DFT (PBEsol) gives ordered Hf₀.₅Zr₀.₅ (112̄0) in P6̄m2, hexagonal (9.5 Å film) a work function Φ of 3.20 eV.
DFT (PBEsol) gives RhRu (112̄0) in R3̄m, rhombohedral (4.0 Å film) a work function Φ of 4.57 eV.
Experiment gives PbS (Fm-3m) a work function of 4.8 eV. DFT (PBEsol) gives the (110) surface of galena (PbS) in Fm-3m (18.8 Å film) a work function Φ of 4.19 eV.
PW91 predicts that Fe2P-type Pt₂Ge (101̄0) (5.9 Å film) has a work function Φ of 5.05 eV.
DFT (PBEsol) gives Al₃Cu₂Ag (110) in P2/m, monoclinic (4.8 Å film) (remark: doubtful) a work function Φ of 4.50 eV.
DFT (LDA) gives PtCoFe₂ (010) in Immm, orthorhombic (6.4 Å film) a work function Φ of 5.38 eV.
DFT (PBEsol) predicts that the (11-20) surface of TiP-type ZrAs in P63/mmc (9.5 Å film) has a work function Φ of 3.97 eV.
DFT (PBE) gives ordered CoGa₀.₅Al₀.₅ (110) in P4/mmm, tetragonal (8.1 Å film) a work function Φ of 4.85 eV.
PW91 gives B20 AlPt (001) in P2₁3, cubic (9.7 Å film) a work function Φ of 4.53 eV.
DFT (PBE) predicts that a film, in (001) orientation, of Ni₃Fe₂ (about 13 Å thick ({110} on the underlying cubic axes), with Pd for the outermost Ni) has a work function Φ of 4.49 eV.
r2SCAN+D3(BJ)-ATM gives a two-dimensional (2D) nanosheet of CuHFCl in R3m, rhombohedral (2 layers) (remark: doubtful) a work function Φ of 9.22 eV.
optB86b-vdW predicts that a two-dimensional (2D) nanosheet of TiZrSe₂Te₂ in Pm, monoclinic (3 layers) (remark: doubtful) has a work function Φ of 5.19 eV.
rVV10 predicts that a (010) film of Fe3Co (about 8 Å thick ({110} on the underlying cubic axes)) has a work function Φ of 5.07 eV.
DFT (LDA) predicts that a film, in (111) orientation, of Pd (about 11 Å thick, with Co for the outermost Pd) has a work function Φ of 5.11 eV.
DFT (r2SCAN) gives B20 CoGe (001) in P2₁3, cubic (9.3 Å film) a work function Φ of 4.51 eV.
DFT (PBEsol) gives the (111) surface of L12 AlFe3 in Pm-3m (6.2 Å film) a work function Φ of 4.96 eV.
DFT (r2SCAN) gives Heusler MnCo₂Si (110) (7.9 Å film) a work function Φ of 4.63 eV.
rev-vdW-DF2 gives a sheet of GeSb2Te4 in R3m (2 layers) (remark: doubtful) a work function Φ of 4.40 eV.
DFT (PBEsol) gives a (110) film of Al2Cu (about 12 Å thick, with Sn for the outermost Al) a work function Φ of 4.41 eV.
DFT (PBEsol) gives Ga₃As₂Sb (100) in I4̄m2, tetragonal (6.2 Å film) a work function Φ of 4.75 eV.
PBEsol+D3 gives SnCu₃ (0001) in P6₃/mmc, hexagonal (6.5 Å film) a work function Φ of 4.63 eV.
DFT (PBE) predicts that the (100) surface of Zn3Ge in I4/mmm (8.1 Å film) has a work function Φ of 4.19 eV.
DFT (PBE) gives B20 MnSi (001) (6.8 Å film) a work function Φ of 4.29 eV.
DFT (LDA) predicts that a neutral Mo vacancy (next to 6 Se) in a sheet of WMo2S2Se4 (27-atom cell) (remark: doubtful) has a work function Φ of 5.35 eV.
DFT (PBEsol) predicts that CuNiIrRu (110) in Pmm2, orthorhombic (8.7 Å film) has a work function Φ of 5.23 eV.
DFT (r2SCAN) gives the (11-20) surface of LaTiAl4 in P6/mmm (8.9 Å film) a work function Φ of 3.99 eV.
DFT (PBE) gives CoIrSi₄ (112̄0) in R3̄m, rhombohedral (5.8 Å film) a work function Φ of 4.83 eV.
DFT (PBEsol) predicts that a two-dimensional (2D) nanosheet of FeBr₂ has a work function Φ of 5.06 eV.
Experimentally, Y2C (R-3m) has a work function of 2.9 eV (polycrystal, photoelectron spectroscopy). DFT (r2SCAN) gives Y₂C electride (112̄0) (8.9 Å film) a work function Φ of 2.80 eV.
DFT (PBE) predicts that BiAu₃ (100) in Pmmn, orthorhombic (4.6 Å film) has a work function Φ of 5.06 eV.
DFT (PBEsol) gives Pb₃Se₂Te (001) in Immm, orthorhombic (6.6 Å film) a work function Φ of 4.20 eV.
DFT (PBEsol) gives CaSrN (110) in P2/m, monoclinic (6.3 Å film) a work function Φ of 2.37 eV.